Simulation summary

Compound  Space group  Functional  Result  lab value
hcp Co  P63/mmc  revPBE+D3  longitudinal elastic wave velocity 6.52 km/s; shear sound velocity 3.60 km/s; characteristic Debye temperature Θ 544 K  longitudinal speed of sound 5.73 km/s (polycrystal), transverse speed of sound 3000 m/s, Debye temperature 445 K (low-temperature value)
PbFeO4B  Pnma, #62  r²SCAN+rVV10, Reuss's bound, as under hydrostatic pressure  compression modulus 60 GPa  -
FeTe2O5Br  P2_1/c, #14  LAK  cell volume per atom 17.7 Å^3/atom  volume 16.67 Å³/atom (291 K, diffraction)
Al2CuO4 spinel  -  LAK  unit-cell edge length a 8.128 angstrom  a = 8.064 Å (spinel)
hexagonal close-packed Ti  -  B3LYP  cell volume per atom 17.4 Å^3/atom  volume 17.66 Å³/atom (diffraction)
post-perovskite PtCaO3  -  r2SCAN meta-GGA  cohesive energy E_coh 5.05 eV atom⁻¹  -
beta-CdTeO3  -  AM05  calculated energy band gap 2.67 eV  CdTeO3 (phase not stated): band gap 3.9 eV (direct)
AuLaSb2  P4/nmm, #129  DFT (PBE)  E_f -0.77 eV atom⁻¹  -
Al14Ca12O33  I-4, #82  r²SCAN+D3  E_f -3.32 eV atom⁻¹  Al14Ca12O33 (I-43d): formation enthalpy -19374 kJ/mol (298 K)
VAgRb2S4  Fddd, #70  HSE06+D3  calculated energy band gap 2.40 eV  -
alpha-AgGaO2  R-3m  r²SCANh  calculated energy band gap 1.89 eV  optical gap 2.38 eV (optical onset)
ZrIr  Pm-3m  r²SCAN0  net magnetic moment μ 0.41 μ_B/atom  -